PBE0@PBE run on ZnTeMoO6, nanosheet finished: calculated smallest valence-to-conduction band gap at the same k-point = 5.380 eV
HSE06 hybrid DFT run on ZrSSe, nanosheet finished: calculated smallest valence-to-conduction band gap at the same k-point = 2.034 eV
PBEsol+D3 run on Zn2PBr, nanosheet finished: calculated smallest valence-to-conduction band gap at the same k-point = 0.571 eV
PBE+D3(BJ) run on CuSbCl4 (space group P2/m, monoclinic) finished: calculated smallest valence-to-conduction band gap at the same k-point = 0.636 eV
PBE0@PBE run on PbP, nanosheet finished: calculated smallest valence-to-conduction band gap at the same k-point = 1.587 eV
optB88-vdW run on MoZnSr2O6 (space group Fm-3m, cubic), under an applied pressure of 2 GPa finished: calculated smallest valence-to-conduction band gap at the same k-point = 2.344 eV
GGA-PBEsol run on GaInS3 (space group R3c, rhombohedral), ε_biax = -3% in the (0001) plane finished: calculated smallest valence-to-conduction band gap at the same k-point = 0.558 eV; vs experiment: unstrained GaInS3 (P61): band gap = 2.73 eV (imaging spectroscopic ellipsometry)
PBE+D3(BJ) run on AlB5N6 (space group P-62m, hexagonal) finished: calculated smallest valence-to-conduction band gap at the same k-point = 3.795 eV
GGA-PBEsol run on barium magnesium niobate (space group P-3m1, trigonal), under an applied pressure of 2.5 GPa finished: calculated smallest valence-to-conduction band gap at the same k-point = 3.062 eV
r2SCAN meta-GGA run on Zr3Si5C8 (space group P-4, tetragonal) finished: calculated smallest valence-to-conduction band gap at the same k-point = 0.669 eV
PBE0@PBE run on zinc-blende GaAs (space group F-43m) finished: calculated smallest valence-to-conduction band gap at the same k-point = 1.523 eV; vs experiment: band gap = 1.4 eV (cubic, 298 K)
revTPSS run on ordered MoSe0.5Te1.5 (space group P3m1, trigonal) finished: calculated smallest valence-to-conduction band gap at the same k-point = 0.916 eV
PBE0@PBE run on Al2LuLaO6 (space group P4/mmm, tetragonal) finished: calculated smallest valence-to-conduction band gap at the same k-point = 5.855 eV
HSE06@PBE run on YInSi2O7 (space group C2), -3% uniaxial strain along [001] finished: calculated smallest valence-to-conduction band gap at the same k-point = 5.217 eV
GGA-PBEsol run on PdPtRb4C4 (space group P-3m1, trigonal) finished: calculated smallest valence-to-conduction band gap at the same k-point = 1.283 eV
PBE+D3(BJ) run on Bi3SbTe6, nanosheet, -3% in-plane biaxial strain finished: calculated smallest valence-to-conduction band gap at the same k-point = 1.165 eV
HSE06@PBE run on In2GaAlN4 (space group Cm), +2% biaxial strain in the (001) plane, other dimensions held finished: calculated smallest valence-to-conduction band gap at the same k-point = 1.529 eV
r2SCAN meta-GGA run on Lu2YScO6 (space group R32, rhombohedral), under an applied pressure of 3 GPa finished: calculated smallest valence-to-conduction band gap at the same k-point = 3.450 eV
GGA-PBEsol run on ZrSiO4 (space group R-3m) finished: calculated smallest valence-to-conduction band gap at the same k-point = 1.517 eV
PBEsol+D3(BJ) run on AlB3N4 (space group Pmm2, orthorhombic), under an applied pressure of 8 GPa finished: calculated smallest valence-to-conduction band gap at the same k-point = 2.404 eV
GGA-PBEsol run on tetragonal BaTiO3 (space group P4mm), -1% biaxial strain in the (100) plane finished: calculated smallest valence-to-conduction band gap at the same k-point = 2.149 eV; vs experiment: unstrained BaTiO3 (P4mm): smallest direct gap = 3.05 eV (298 K, optical absorption)
r2SCAN meta-GGA run on Sr2BiNbO6 (space group I4/m) finished: calculated smallest valence-to-conduction band gap at the same k-point = 2.463 eV
HSE06@PBE run on rhombohedral molybdenum disulfide, ε_biax = +1% in the (0001) plane finished: calculated smallest valence-to-conduction band gap at the same k-point = 2.143 eV
HSE06@PBE run on monoclinic indium germanate, +1% strain applied along the [001] axis finished: calculated smallest valence-to-conduction band gap at the same k-point = 3.742 eV; vs experiment: unstrained In2Ge2O7 (C2/m): band gap = 4.43 eV
r2SCAN+rVV10 run on ordered MoS0.25Se0.75Te (space group Pm, monoclinic), uniaxial ε_[010] = -2.4%, ε⊥ = 0 finished: calculated smallest valence-to-conduction band gap at the same k-point = 1.080 eV
GGA-PBEsol run on SnSSe, nanosheet, +3% in-plane biaxial strain finished: calculated smallest valence-to-conduction band gap at the same k-point = 1.378 eV
GGA-PBEsol run on PbZrSrBaO6 (space group Pmm2, orthorhombic), using the BaSrTiPbO6 cell parameters finished: calculated smallest valence-to-conduction band gap at the same k-point = 2.455 eV
SCAN run on spinel silicon nitride finished: calculated smallest valence-to-conduction band gap at the same k-point = 4.011 eV; vs experiment: band gap = 5.05 eV (γ, spinel, direct)
HSE06 hybrid DFT run on In2GaAlO6 (space group R3) finished: calculated smallest valence-to-conduction band gap at the same k-point = 3.962 eV
HSE03 run on SnSiO4 (space group P63mc) finished: calculated smallest valence-to-conduction band gap at the same k-point = 4.337 eV
GGA-PBE run on zinc sulfide (space group P6_3/mmc, hexagonal) finished: calculated smallest valence-to-conduction band gap at the same k-point = 1.519 eV; vs experiment: ZnS (β, F-43m): band gap = 3.6 eV (0 K)
GGA-PBE run on ordered Hf0.5Zr0.5Se2, nanosheet, +1% in-plane biaxial strain finished: calculated smallest valence-to-conduction band gap at the same k-point = 0.554 eV